{"formula": "antifluorite dipotassium sulfide", "measured": "volume = 33.65 Å³/atom (diffraction)", "xc": "PET-OMAD-S (machine-learned potential)", "volume [Å³/atom]": 32.9}
{"formula": "face-centered cubic elemental silver", "measured": "volume = 17.06 Å³/atom (diffraction)", "xc": "PBE+D3(BJ)", "volume [Å³/atom]": 16.9}
{"formula": "C54 titanium disilicide", "sg": "No. 70", "case": "-1.5% [010] uniaxial strain", "measured": "unstrained TiSi2 (Fddd): volume = 14.14 Å³/atom (diffraction)", "xc": "DFT (PBEsol)", "volume [Å³/atom]": 13.6}
{"formula": "zinc-blende aluminum arsenide", "sg": "No. 216", "case": "(110) in-plane biaxial strain of -1.6%", "measured": "unstrained AlAs (F-43m): volume = 22.67 Å³/atom (diffraction)", "xc": "PBE+D4", "volume [Å³/atom]": 22.3}
{"formula": "AlCu", "sg": "No. 129", "measured": "AlCu (C2/m): volume = 14.03 Å³/atom (diffraction)", "xc": "EAM (force field)", "remark": "doubtful: it relaxed to a cell whose proportions differ from the given one's by over 8%", "volume [Å³/atom]": 14.5}
{"formula": "zinc-blende ZnS", "sg": "No. 216", "case": "(001) in-plane biaxial strain of -2%", "measured": "unstrained ZnS (F-43m): volume = 19.78 Å³/atom (diffraction)", "xc": "DFT (PBE)", "volume [Å³/atom]": 19.8}
{"formula": "GeSi₃", "sg": "No. 156", "case": "(0001) in-plane biaxial strain of -2%", "xc": "DFT (PBE)", "volume [Å³/atom]": 20.6}
{"formula": "L10 AuCu", "sg": "No. 123", "measured": "volume = 14.39 Å³/atom (diffraction)", "xc": "MACE-MPA-0 (machine-learned potential)", "volume [Å³/atom]": 15.1}
{"formula": "Ge₃Si", "sg": "No. 115", "case": "(001) in-plane biaxial strain of -3%", "xc": "DFT (PBEsol)", "volume [Å³/atom]": 21.2}
{"formula": "Co₃NiSi₈", "sg": "No. 221", "xc": "DFT (PBEsol)", "volume [Å³/atom]": 12.6}
{"formula": "Cd4Se3S", "sg": "P-43m", "xc": "PET-OMAD-S (machine-learned potential)", "volume [Å³/atom]": 27.3}
{"formula": "SrHgO₂", "sg": "No. 166", "measured": "SrHgO2 (P3221): volume = 20.14 Å³/atom (diffraction)", "xc": "DFT (PBEsol)", "volume [Å³/atom]": 19.9}
{"formula": "RuIrCuPt", "sg": "No. 99", "xc": "PET-OMat-S (machine-learned potential)", "volume [Å³/atom]": 14.0}
{"formula": "Li2O", "sg": "Fm-3m", "case": "-1% biaxial strain in the (001) plane", "measured": "unstrained Li2O (Fm-3m): volume = 8.22 Å³/atom (diffraction)", "xc": "PBE+D3", "volume [Å³/atom]": 7.8}
{"formula": "antifluorite Rb2Te", "sg": "Fm-3m", "xc": "rSCAN", "volume [Å³/atom]": 52.2}
{"formula": "CuAu-I-type Ga₂AsSb", "xc": "revPBE+D3(BJ)", "volume [Å³/atom]": 25.5}
{"formula": "LiRuAl2", "sg": "Fm-3m", "xc": "DFT-LDA", "volume [Å³/atom]": 13.0}
{"formula": "MgNiP", "sg": "F-43m", "xc": "DFT-LDA", "volume [Å³/atom]": 13.8}
{"formula": "Mg2Si", "sg": "Fm-3m", "case": "+3% uniaxial strain along [111]", "measured": "unstrained Mg2Si (Fm-3m): volume = 21.22 Å³/atom (diffraction)", "xc": "PET-OMAD-S (machine-learned potential)", "volume [Å³/atom]": 21.5}
{"formula": "tetragonal LaC2", "sg": "I4/mmm", "case": "+2.4% biaxial strain in the (001) plane", "measured": "unstrained LaC2 (I4/mmm): volume = 16.95 Å³/atom (diffraction)", "xc": "r²SCAN+SOC", "volume [Å³/atom]": 17.9}
{"formula": "cadmoselite (cadmium selenide)", "case": "under 1 GPa", "measured": "CdSe (P63mc) at ambient pressure: volume = 28.05 Å³/atom (diffraction)", "xc": "revPBE", "volume [Å³/atom]": 29.8}
{"formula": "chalcopyrite CuGaTe2", "sg": "I-42d", "xc": "PET-OMAD-S (machine-learned potential)", "volume [Å³/atom]": 26.9}
{"formula": "cubic Laves phase YRh₂", "measured": "volume = 17.56 Å³/atom (diffraction)", "xc": "DFT (PBE)", "volume [Å³/atom]": 17.9}
{"formula": "antifluorite sodium selenide", "sg": "No. 225", "case": "under 2 GPa", "measured": "Na2Se (Fm-3m) at ambient pressure: volume = 26.31 Å³/atom (diffraction)", "xc": "PET-OMat-S (machine-learned potential)", "volume [Å³/atom]": 24.9}